Computed values

Q: What does GFN1-xTB (tight binding) give for ordered Ge0.5Si0.5C in P-6m2 (pressure: 2 GPa) (remark: doubtful: it relaxed to a cell whose proportions differ from the given one's by over 8%)?
A: The volume per atom is 16.5 A^3/atom.

Task: estimate the PBEsol+D3(BJ) result for a sheet of BiAsSTe2 (on the lattice of BiSbSTe2) (remark: doubtful).
Answer: IP 5.31 eV

Q: What does PBEsol give for wolframite-type WMgO4?
A: The CBM effective mass is 2.27 m_e.

Task: estimate the PBE+D3(BJ) result for HfVNbS6 in P3m1 (on the lattice of HfZrNbS6).
Answer: net magnetization 0.12 μB/atom

Q: What does r2SCAN give for TiGeO4 in F-43m?
A: The volume per atom is 23.0 A^3/atom.

Q: What does WC give for Cr3Si-type RhNb3 (biaxial ε∥ = -0.8%, (001) plane)?
A: The density of electronic states g(E) within roughly 0.2 eV on either side of the Fermi level is 0.781 states/eV per atom.

Q: What does r2SCAN give for Sr4VFe8O17 in C2?
A: The net magnetization is 0.57 μB/atom.

Task: estimate the r2SCAN result for rock-salt BaTe in Fm-3m.
Answer: bulk modulus B0 31 GPa
Measurements on it find a bulk modulus of 29.4 GPa.

Task: estimate the r2SCAN result for rhombohedral FeBiO3 (pressure: 5 GPa).
Answer: theoretical minimum direct band gap 1.886 eV

Q: What does MACE-MPA-0 (machine-learned potential) give for CdGe2SiS5 in Cm?
A: The E_f is -0.28 eV per atom.

Q: What does HSE06@PBE give for PdCaF6 in R-3?
A: The theoretical Eg is 4.51 eV.

Q: What does LDA give for HfZrSnS6 in P3m1 (on the lattice of HfZrSnSe6)?
A: The theoretical Eg is 0.96 eV.

Q: What does revPBE give for ordered Hf0.5Ti0.5O2 in P-4m2 (at the lattice parameters of HfZrO4)?
A: The theoretical Eg is 2.01 eV.
Experimentally, Hf0.5Ti0.5O2 (orthorhombic, Pbcn) has an optical gap of 3.42 eV (film, as deposited, indirect allowed transition, XPS Hf:Ti 0.48:0.52, optical absorption).

Q: What does r2SCAN give for a sheet of HfSSe (remark: doubtful)?
A: The CBM depth below vacuum is 4.91 eV.

Task: estimate the PBE0@PBE result for AlY3O6 in R3.
Answer: theoretical minimum direct band gap 7.103 eV

Task: estimate the r2SCAN result for CaCu5-type Cu5Y (biaxial ε∥ = -0.5%, (0001) plane) (remark: doubtful: the average over energy may be far from the value at the Fermi level itself, and can even change the other way).
Answer: density of electronic states g(E) within roughly 0.2 eV on either side of the Fermi level 0.513 states/eV per atom